First-principles data

We ran GGA-PBEsol on TiMo (Cmmm) (+2.4% shear, axes [100] and [010]) and found that its wavenumber of the lowest-lying optical phonon at the Brillouin zone centre (negative if imaginary) is 175.0 cm-1.

We ran GGA-PBE on Hf<sub>2</sub>CN (P4/mmm) and found that its density is 13.07 g/cm3, its average nearest-neighbour interatomic distance is 2.298 Å, its lattice parameter a is 3.254 Å, its length of lattice vector c is 4.597 Å and its average distance from the Hf site to its 6 nearest neighbors is 2.300 Å.

When Si<sub>3</sub>CGe<sub>2</sub> (P3m1) (-1.5% (0001) biaxial strain) is calculated with r²SCAN, the computed band-gap energy is 0.00 eV.

We ran MACE-MPA-0 (machine-learned potential) on B2 ScCu and found that its isotropic aggregate V<sub>P</sub> is 5.111 km/s, its transverse elastic wave velocity in the polycrystal is 2.852 km/s and its θ<sub>D</sub> from elastic constants is 365.2 K.

We ran r²SCAN on Mn<sub>2</sub>AlAs<sub>3</sub> (P-6m2) (at 9 GPa) and found that its magnetic moment is 0.83 μ_B/atom.

We ran GGA-PBEsol on Ag<sub>2</sub>CrO<sub>4</sub> (Cmcm) and found that its atomic volume is 13.4 Å3/atom. Measurements on Ag2CrO4 (Pnma) find a volume of 13.99 Å³/atom (diffraction).

We ran AM05 on ordered Sr<sub>0.5</sub>Ca<sub>0.5</sub>RuO<sub>3</sub> (Amm2) and found that its computed band-gap energy is 0.00 eV.

When Zr<sub>2</sub>SnTiO<sub>8</sub> (I-42m) is calculated with HSEsol, the computed band-gap energy is 3.54 eV.

When InCu<sub>7</sub>O<sub>4</sub> (P2/m) is calculated with PBE+U, the orientationally averaged effective hole mass (harmonic average) is 0.867 m₀.

We ran GGA-PBEsol on Sr2ZrNbO6 (I4/m) and found that its average DOS within approximately ±0.2 eV of the Fermi level is 0.231 states/eV per atom and its E − E(P4/mmm) is -22.19 meV/atom.

We ran GGA-PBE on CaCuV4O12 (P-1) and found that its computed band-gap energy is 0.72 eV.

We ran PBEsol+U on HoFe2Sn2 (I4/mmm) and found that its magnetic moment is 1.80 μ_B/atom.

When Ca<sub>2</sub>RuNbO<sub>6</sub> (I4/m) (at the lattice parameters of Sr<sub>2</sub>RuNbO<sub>6</sub>) is calculated with DFT-LDA, the magnetic moment is 0.10 μ_B/atom.

When PbGeC<sub>14</sub> (Imm2) is calculated with GGA-PBE, the density is 5.661 g/cm3, the average nearest-neighbour interatomic distance is 1.598 Å, the lattice parameter a is 5.350 Å, the cell parameter along the b axis is 6.038 Å, the length of lattice vector c is 8.136 Å and the average distance from the Pb site to its 4 nearest neighbors is 2.060 Å.

When In<sub>3</sub>SbBi<sub>2</sub> (P3m1) is calculated with GGA-PBEsol, the atomic volume is 36.5 Å3/atom.

We ran r²SCAN on HfO6RuSr2 (P4/mmm, no. 123) (pressure: 5 GPa) and found that its average DOS within approximately ±0.2 eV of the Fermi level is 0.170 states/eV per atom, its spin polarization near the Fermi level is -90.98 % and its largest single-site spin moment (m<sub>max</sub>) is 1.468 μB.

When NaGe<sub>2</sub>N<sub>3</sub> (Cmc2<sub>1</sub>) (-1.5% [010] uniaxial strain) is calculated with HSE06@PBE, the computed band-gap energy is 3.68 eV.

When Pt6GeSi2 (P-6) (-2% uniaxial strain along [0001]) is calculated with r²SCAN, the lattice parameter a is 6.585 Å, the length of lattice vector c is 3.545 Å, the density is 16.21 g/cm3, the average nearest-neighbour interatomic distance is 2.468 Å, the shortest Ge–neighbor distance in the first coordination shell is 2.423 Å and the maximum first-shell bond length around germanium is 2.423 Å.

We ran r2SCAN+rVV10 on ZrMoS<sub>4</sub> (P2/m) (remark: doubtful: it includes the strain energy of another functional's geometry) and found that its formation enthalpy is -1.23 eV atom⁻¹.

When ScAlN2 (P3m1) is calculated with PET-OMat-S (machine-learned potential), the atomic volume is 12.6 Å3/atom.

We ran DFT-LDA on 2H-GaSb (-1.5% [11-20] uniaxial strain) and found that its atomic volume is 27.3 Å3/atom.

When ordered ZnGa<sub>0.5</sub>In<sub>1.5</sub>O<sub>4</sub> (R-3m) (+2.4% (0001) biaxial strain) is calculated with GGA-PBEsol, the strain energy is 10.90 meV/atom and the mean in-plane stress (negative in compression) is 6.261 GPa.

When a 2D sheet of ordered Sn<sub>0.5</sub>Ge<sub>0.5</sub>Sb<sub>2</sub>Te<sub>4</sub> is calculated with GGA-PBEsol, the electron effective mass m* is 0.10 m₀.

We ran GGA-PBEsol on ordered Hf<sub>0.5</sub>Zr<sub>0.5</sub>Se<sub>2</sub> (Cmmm) and found that its atomic volume is 25.6 Å3/atom.

When NaMgAs (P4/nmm) (-1.5% (001) biaxial strain) is calculated with WC, the atomic volume is 22.6 Å3/atom. In experiments on unstrained NaMgAs (P4/nmm), the volume is 23.18 Å³/atom (diffraction).

We ran GFN1-xTB (tight binding) on SnSi4Ge5 (Cm) (+2.4% uniaxial strain along [001]) (remark: doubtful: the gap is so narrow that the bands may be inverted) and found that its electron effective mass m* is 0.34 m₀.

When a 2D sheet of MoTe<sub>2</sub> is calculated with GGA-PBEsol, the EA is 3.71 eV.

We ran HSE on GeSi<sub>11</sub> (P3m1) (at the lattice parameters of PbSi<sub>11</sub>) and found that its computed lowest direct band-gap energy E<sub>dir</sub> is 2.006 eV.

We ran CHGNet 0.3.0 (machine-learned potential) on TiNbN2 (P4/mmm) (+2.4% biaxial strain in the (110) plane) and found that its strain energy is 9.016 meV/atom and its mean in-plane stress (negative in compression) is 5.377 GPa.

When Sr2CoWO6 (strontium cobalt tungstate) (Fm-3m) is calculated with GGA-PBEsol, the atomic volume is 12.1 Å3/atom. Experimentally, Sr2CoWO6 (P21/c) has a volume of 12.39 Å³/atom (diffraction).

When Cu2CdTiS4 (I-42m) (-2.25% biaxial strain in the (110) plane, other dimensions held) is calculated with GGA-PBEsol, the wavenumber of the lowest-lying optical phonon at the Brillouin zone centre (negative if imaginary) is 46.00 cm-1.

We ran GGA-PBEsol on NiRh<sub>2</sub> (I4/mmm) and found that its average DOS within approximately ±0.2 eV of the Fermi level is 1.728 states/eV per atom, its average Fermi velocity is 3.460 10⁵ m/s, its direction-averaged Drude plasma frequency is 7.557 eV, its in-plane Drude plasma frequency is 7.512 eV, its Drude plasma frequency for light polarized along c is 7.646 eV and its (ρλ)_avg over directions is 3.831 10⁻¹⁶ Ω m².